First-principles data

- hexagonal ZrY2B6 [P6/mmm, #191], (10-13)-oriented surface: r2SCAN meta-GGA WF 3.40 eV
- rhombohedral Be2PH [R-3m, #166], element: P: an NMR calculation (GIPAW in r²SCAN-L) greatest NMR chemical shielding span of phosphorus-31 353 ppm
- rhombohedral Ga2Ge2TeSe [R3m, #160]: r²SCAN+D4 theoretical Kane parameter E_p for the transition across the lowest direct bandgap 2.50 eV
- trigonal HfAs2S2 [P-3m1, #164]: r²SCAN+rVV10 (remark: without scattering by electrons) aa component of the lattice thermal conductivity tensor at room temperature (BTE with r2SCAN force constants) 31.72 W m⁻¹ K⁻¹, BTE-calculated b-direction phonon thermal conductivity κ_ph at room temperature in r2SCAN 31.72 W m⁻¹ K⁻¹, lattice thermal conductivity along the c axis at room temperature (BTE, r2SCAN) 1.39 W m⁻¹ K⁻¹, isotopically pure average lattice thermal conductivity at room temperature (r2SCAN, BTE) 21.68 W m⁻¹ K⁻¹, highest directional κ_L at room temperature (r2SCAN+vdW) 31.7 W m⁻¹ K⁻¹
- trigonal TiHf2K6Te6Cl3 [P-31m, #162]: r²SCAN+rVV10 (remark: the magnetic order is undecided) site magnetic moment (max.) 1.56 Bohr magnetons, μ_0M_s 0.00 T
- trigonal Mo2ScLuC4 [P-3m1, #164]: linear response in r²SCAN electron-phonon coupling parameter λ_el-ph 1.49
- orthorhombic Sc4Sb3Te [Cmmm, #65]: r²SCAN+rVV10 shear modulus of elasticity 44 GPa, Young's modulus 110 GPa
- rhombohedral BaPbHf2B4O12 [R-3c, #167]: r2SCAN meta-GGA aa component of the lattice thermal conductivity tensor at room temperature (BTE with r2SCAN force constants) 1.91 W m⁻¹ K⁻¹, BTE-calculated b-direction phonon thermal conductivity κ_ph at room temperature in r2SCAN 1.91 W m⁻¹ K⁻¹, lattice thermal conductivity along the c axis at room temperature (BTE, r2SCAN) 1.26 W m⁻¹ K⁻¹, κ-weighted median phonon MFP (r2SCAN, BTE, 300 K) 4.4 nm, isotopically pure average lattice thermal conductivity at room temperature (r2SCAN, BTE) 1.72 W m⁻¹ K⁻¹, relative weight of four-phonon processes in the scattering of heat-conducting phonons at room temperature (r2SCAN Boltzmann transport) 19.5 %
- trigonal Mn9CoZn2N12 [P-3m1, #164]: r²SCAN, harmonic ω_max (r2SCAN) 648 1/cm, lowest r2SCAN phonon frequency at zone-boundary points q = G/2 (negative if imaginary) 90 1/cm, ratio of upper to lower edge energy of the lowest-energy phonon gap with the r2SCAN meta-GGA (taken as 1 if gapless) 1, harmonic vibrational heat capacity per unit volume at 298 K calculated with r2SCAN 3.67 MJ/(m³·K)
- hexagonal Cu2Si [P63/mmc, #194]: r2SCAN meta-GGA RMS Fermi velocity v_F,rms 8.36 10⁵ m/s, a-axis plasma frequency 6.08 eV, plasma frequency along the b axis 6.08 eV, intraband plasma frequency for c-axis polarisation 7.06 eV
- Cu4CdZnO8 [F-43m]: r2SCAN meta-GGA density ρ 6.22 g/cm³, energy relative to the most stable decomposition products 58 meV/atom, E_coh per atom 3.76 eV per atom
- rhombohedral Fe8MnZr3 [R3m, #160]: phonons alone in PBEsol, with the spins held in order, at 300 K electronic mean free path ℓ (300 K, phonon scattering only) 5.4 nm, phonon-limited electrical resistivity at room temperature 29.80 μΩ·cm
- orthorhombic TaLiCs2O4 [Cmc21, #36]: HSE06 hybrid DFT E_form -2.37 eV per atom
- triclinic IrRh3S6 [P-1, #2], (0 1 0)-oriented surface: r²SCAN+rVV10 surface formation energy 1.55 J/m2
- marcasite LiO2 [Pnnm]: r2SCAN meta-GGA (remark: without LO-TO splitting) highest Γ-point phonon frequency 1232 1/cm
- rock salt tin monophosphide: r2SCAN meta-GGA net transport spin polarization along the majority-spin direction 0.00 %, smallest unscreened plasma frequency for any polarisation direction 8.87 eV, free-carrier plasma frequency along the direction where it is highest 8.87 eV, ρ × λ 9.2 10⁻¹⁶ Ω m², resistivity times electron mean free path along the axis where the product is smallest 9.2 10⁻¹⁶ Ω m², ρ × λ (worst-case axis) 9.2 10⁻¹⁶ Ω m²
- monoclinic NaKSb2Se4 [P2/c, #13], (0 0 1)-oriented surface: r²SCAN+rVV10 surface formation energy 0.26 J/m2
- VF2 [Pnma], temperature: 300: Boltzmann equation in PET-OMat, on a structure that the potential relaxed and DFT didn't Tr(κ_L)/3 at room temperature (BTE, ML interatomic potential) 11.52 W m⁻¹ K⁻¹, κ_L along the highest-κ_L direction (BTE, MLIP, 300 K) 21.80 W m⁻¹ K⁻¹, MLIP-BTE phonon thermal conductivity at room temperature, minimised over all directions 5.74 W m⁻¹ K⁻¹, κ_ph anisotropy ratio (max/min, 300 K, MLFF + BTE) 3.79, average isotopically pure lattice thermal conductivity at room temperature (BTE, machine-learning potential) 11.52 W m⁻¹ K⁻¹, avg. phonon linewidth/frequency (300 K, BTE, ML potential) 1.20 %
- trigonal LaCaSiI3 [P-3m1, #164]: r2SCAN meta-GGA volume per atom 36.7 Å3/atom
- Zr2BSe [R-3m]: r2SCAN meta-GGA E_form -1.20 eV per atom
- rhombohedral BiAsTe2S [R3m, #160]: rev-vdW-DF2 E_form -0.16 eV per atom
- AlSnF5 [P21]: r2SCAN meta-GGA E_form -3.23 eV per atom
- PtSn3S8 [P2/m]: HSE06+D3 volume per atom 20.9 Å3/atom
- cubic strontium cobaltite: r2SCAN meta-GGA magnetic moment per atom 0.57 μ_B/atom [measured: saturation moment per atom = 0.5 μB (cubic perovskite)]